Simulation summary

| Crystal | Space group | Case | measured | Method | Remark | Result |
|---|---|---|---|---|---|---|
| ordered In0.5Sc0.5N | C2/m | - | - | revPBE | - | atomic volume 12.5 A^3/atom |
| FePd | R-3m | - | FePd (CuAu type, P4/mmm): ordered moment = 2.9 μB (for Fe, ordered state) | PBEsol | - | average DOS within approximately ±0.2 eV of the Fermi level 0.842 states/eV per atom; mean Fermi velocity ⟨v_F⟩ 3.906 10⁵ m/s; DOS spin polarization near E_F -66.42 %; maximum local spin moment 2.837 μB |
| CdMg4O5 | I-4m2 | - | - | r²SCAN | doubtful | reciprocal of the direction-averaged inverse hole effective mass 1.639 mₑ |
| NiCoIr10Mg4B4 | P4/m | -2.4% (001) biaxial strain | - | MACE-MPA-0 (machine-learned potential) | - | atomic volume 12.5 A^3/atom |
| SnTiSe4 | I-4m2 | - | - | PBE | without LO-TO splitting | highest Γ-point phonon frequency 303 1/cm |
| ordered SnSSe0.25Te0.75 | R3m | - | - | PET-MAD-S 1.6 (machine-learned potential) | - | formation energy -0.34 eV per atom |
| MoNbS3Se | P3m1 | +1.2% (0001) biaxial strain | - | LDA | - | computed E_gap 0.00 eV |
| Nb3W2 | Fmmm | +2% equibiaxial strain in (001), other strain components zero | - | PBEsol | - | average DOS within approximately ±0.2 eV of the Fermi level 0.825 states/eV per atom; E(ε) − E(0) 19.07 meV/atom; average in-plane stress (tensile positive) 9.159 GPa |
| Mo2WTaSe8 | P3m1 | -1% (0001) biaxial strain | - | optB88-vdW | - | average DOS within approximately ±0.4 eV of the Fermi level 0.205 states/eV per atom |
| α-SnCN2H5I3 | Amm2 | uniaxial [010] strain of -1.5% | SnCN2H5I3 (Amm2): a = 6.329, b = 8.955, c = 8.946 Å (340 K, diffraction, on the paper's own axes) | r²SCAN | - | a 6.485 Å; b lattice parameter 8.643 Å; cell length c 9.256 Å; density ρ 3.485 g cm⁻³; ⟨d_NN⟩ 1.702 Å; smallest first-neighbour distance of tin 2.981 Å |
| Mo6TaTi | P4/mmm | uniaxial [100] strain of +3% | - | EAM (force field) | - | E(ε) − E(0) 12.26 meV/atom; stress along the uniaxial loading direction (positive for tension) 8.241 GPa |
| CsBaI3 | Pnma | -2.25% uniaxial strain along [001] | - | HSE06@PBE | - | computed smallest direct gap 4.703 eV |
| W4Mn | R-3m | at 4.5 GPa | - | LDA | - | average DOS within approximately ±0.2 eV of the Fermi level 1.113 states/eV per atom |
| rhombohedral LaOF | R-3m | - | volume = 15.96 Å³/atom (diffraction) | PBEsol | - | atomic volume 15.5 A^3/atom |
| HgClI | P-4m2 | - | - | PBE+D3(BJ) | - | average electron effective mass 0.19 mₑ |
| nickel(II) metavanadate | - | 2D slab | - | PBEsol | - | ionization energy 6.07 eV |
| TiPbO2Se | P4/mmm | lattice fixed to that of PbTiO2S | - | PBE | without LO-TO splitting | highest Γ-point phonon frequency 374 1/cm |
| strontium aluminum niobate | P4/mmm | - | - | LDA | doubtful: it includes the strain energy of another functional's geometry | formation energy -3.33 eV per atom |
| SnSSe | Imm2 | - | - | PBE+D3(BJ) | - | density ρ 5.549 g cm⁻³; ⟨d_NN⟩ 2.691 Å; a 3.720 Å; b lattice parameter 23.00 Å; cell length c 6.428 Å; average distance from the Sn site to its 6 nearest neighbors 2.723 Å |
| GaIn4CuS8 | F-43m | -2% (111) biaxial strain | - | PBE | - | atomic volume 21.3 A^3/atom |
| GaAlNAs | P3m1 | +0.75% uniaxial strain along [0001] | - | PBE | - | a 3.552 Å; cell length c 6.094 Å; density ρ 4.629 g cm⁻³; ⟨d_NN⟩ 2.112 Å; smallest first-neighbour distance of arsenic 2.350 Å; longest As–X distance (X = first-shell neighbor) 2.518 Å |
| ordered Ge0.5Sn0.5HfC | Imm2 | - | - | PBEsol | - | average DOS within approximately ±0.2 eV of the Fermi level 0.261 states/eV per atom |
| Nb3HfN4 | Cm | - | - | r²SCAN | - | a 6.013 Å; b lattice parameter 11.10 Å; cell length c 3.003 Å; density ρ 9.815 g cm⁻³; ⟨d_NN⟩ 2.207 Å |
| SrLi4Se2F2 | P4/mmm | - | - | PET-MAD-S 1.6+D3(BJ) (machine-learned potential) | - | formation energy -2.11 eV per atom |